Simulation summary

Task: estimate the r2SCAN+rVV10 result for C<sub>4</sub>H<sub>5</sub>N<sub>3</sub>O<sub>2</sub> (P1, #1).
Answer: theoretical smallest valence-to-conduction band gap at the same k-point 2.341 eV

Task: estimate the HSE06+D3 result for HgP2 (P63/mmc) (+1% biaxial strain in the (0001) plane).
Answer: theoretical smallest valence-to-conduction band gap at the same k-point 0.683 eV, strain energy 1.774 meV per atom and mean in-plane normal stress in the tension-positive convention 1.317 GPa

Q: What does LDA give for CdZn3Te4 (I-42m)?
A: The theoretical smallest valence-to-conduction band gap at the same k-point is 1.107 eV.

Task: estimate the rSCAN result for Cs<sub>2</sub>Cu<sub>2</sub>Te<sub>4</sub>Zr (C222, #21).
Answer: theoretical smallest valence-to-conduction band gap at the same k-point 1.298 eV

Task: estimate the r²SCAN result for Al<sub>5</sub>AsGa<sub>3</sub>Sb<sub>7</sub> (R3m, #160).
Answer: theoretical smallest valence-to-conduction band gap at the same k-point 0.517 eV

Task: estimate the HSE06 result for LaRbSe<sub>2</sub> (R-3m, #166).
Answer: theoretical smallest valence-to-conduction band gap at the same k-point 3.463 eV, polycrystalline shear modulus in the Voigt-Reuss-Hill approximation 19.98 GPa, VRH Young's modulus 49.99 GPa, elastic stiffness constant C<sub>11</sub> 67.86 GPa, elastic stiffness constant C<sub>12</sub> 20.37 GPa and elastic stiffness constant C<sub>13</sub> 19.11 GPa

Q: What does r²SCAN give for ZnTl3AsSe4 (P1) (-1% biaxial strain in the (001) plane)?
A: The theoretical smallest valence-to-conduction band gap at the same k-point is 0.337 eV.

Task: estimate the HSE06 result for CsTaF<sub>6</sub> (cesium hexafluorotantalate) (R-3, #148) (remark: doubtful: it relaxed to a cell whose proportions differ from the given one's by over 8%).
Answer: theoretical smallest valence-to-conduction band gap at the same k-point 8.719 eV

Task: estimate the HSE06 result for HfN<sub>2</sub>O<sub>8</sub>Sr (P-3, #147).
Answer: theoretical smallest valence-to-conduction band gap at the same k-point 5.835 eV and median energy of optical excitations 11.47 eV

Task: estimate the MS2 result for AlLaSe<sub>2</sub> (Cm, #8) (1.5 GPa) (remark: doubtful).
Answer: theoretical smallest valence-to-conduction band gap at the same k-point 0.771 eV

Task: estimate the HSE06+D3 result for C<sub>12</sub>H<sub>14</sub>N<sub>4</sub>O<sub>2</sub> (P2<sub>1</sub>/c, #14).
Answer: theoretical smallest valence-to-conduction band gap at the same k-point 4.290 eV

Q: What does MS1 give for LaSF (lanthanum fluorosulfide) (P6<sub>3</sub>/mmc, #194)?
A: The theoretical smallest valence-to-conduction band gap at the same k-point is 2.484 eV.
Experimentally, LaSF (tetragonal, PbFCl type, P4/nmm) has an optical gap of 3.0 eV (diffuse reflectance).

Task: estimate the r²SCAN result for CSe2 (R-3c) (at 1 GPa).
Answer: theoretical smallest valence-to-conduction band gap at the same k-point 2.433 eV

Task: estimate the RS-DDH result for Br<sub>2</sub>Cl<sub>4</sub>Rb<sub>2</sub>Te (I4/mmm, #139) (-0.8% strain applied along the [110] axis).
Answer: theoretical smallest valence-to-conduction band gap at the same k-point 4.221 eV

Q: What does RS-DDH give for NaNbO<sub>3</sub> (sodium niobate) (P4mm, #99)?
A: The theoretical smallest valence-to-conduction band gap at the same k-point is 4.346 eV.
When NaNbO3 (Pbcm) is measured, the smallest direct gap is 4.45 eV (295 K, spectroscopic ellipsometry).

Task: estimate the HSE06 result for Hg<sub>3</sub>PbS<sub>3</sub>Te (R3m, #160) (with the lattice vectors of PbCd<sub>3</sub>S<sub>3</sub>Te).
Answer: theoretical smallest valence-to-conduction band gap at the same k-point 0.610 eV